Q: What does r2SCAN meta-GGA give for CoRh<sub>2</sub>IrAl<sub>4</sub> intermetallic (space group R-3m) (remark: metallic, and in good metals electrons carry most of the heat)?
A: The Pugh ratio (K/G) is 2.03, the compressional wave velocity is 6.12 km/s, the v<sub>t</sub> is 3.34 km/s, the mean sound velocity v<sub>m</sub> is 3.73 km/s, the Debye temperature θ<sub>D</sub> is 472 K and the minimum lattice thermal conductivity κ<sub>min</sub> is 1.3 W/(m K).

Q: What does r2SCAN meta-GGA give for Na4Tb3PuS8 (space group R-3m)?
A: The formation enthalpy is -2.09 eV/atom.

Q: What does r2SCAN meta-GGA give for strontium magnesium platinum oxide (Sr<sub>3</sub>MgPtO<sub>6</sub>) (space group R-3c)?
A: The formation enthalpy is -2.50 eV/atom.

Task: estimate the r2SCAN meta-GGA result for HfNH (space group F-43m).
Answer: SOC-corrected cohesive energy 5.71 eV/atom

Task: estimate the r²SCAN+U+rVV10 result for rubidium potassium manganese bromide (Rb<sub>2</sub>KMn<sub>3</sub>Br<sub>9</sub>) (space group R-3m).
Answer: K NQCC (absolute value) 0.505 MHz and highest ν<sub>NQR</sub>(K) 0.253 MHz

Task: estimate the r2SCAN meta-GGA result for TaMo3B2C2 (space group Amm2).
Answer: N(E<sub>F</sub>) with SOC 0.25 per eV per atom

Task: estimate the r2SCAN meta-GGA result for CaGe(SO<sub>4</sub>)<sub>3</sub> (space group R3c).
Answer: electron mass m* in the basal (ab) plane 0.48 m_e and m<sub>e</sub>* along c 0.41 m_e

Task: estimate the r²SCAN+rVV10 result for C4H6ClN3O4 (space group P21/c).
Answer: V/N 9.6 A^3/atom
Experimentally, it has a volume of 10.40 Å³/atom (298 K, diffraction).

Q: What does r2SCAN meta-GGA give for strontium platinum silicide (Sr<sub>2</sub>PtSi<sub>3</sub>) (space group P6/mmm)?
A: The formation enthalpy is -0.82 eV/atom.

Q: What does r2SCAN meta-GGA give for actinium zirconium ruthenium oxide (AcZrRuO<sub>6</sub>) (space group P312)?
A: The magnitude of the Ru spin magnetic moment with spin-orbit coupling is 1.62 Bohr magnetons.

Task: estimate the r2SCAN meta-GGA result for La<sub>3</sub>Ga<sub>8</sub> intermetallic (space group Immm).
Answer: gallium 4p occupation number per atom 2.1 and occupied Ga 4p band centre relative to E<sub>F</sub> -3.02 eV

Q: What does r2SCAN meta-GGA give for Sc<sub>6</sub>Ru<sub>5</sub>Cu intermetallic (space group Immm)?
A: The shear elastic modulus is 58.9 GPa, the Young's modulus is 155 GPa, the Poisson's ratio ν is 0.32, the crystal density is 7.10 g/cm^3, the K is 141 GPa and the universal elastic anisotropy index is 0.26.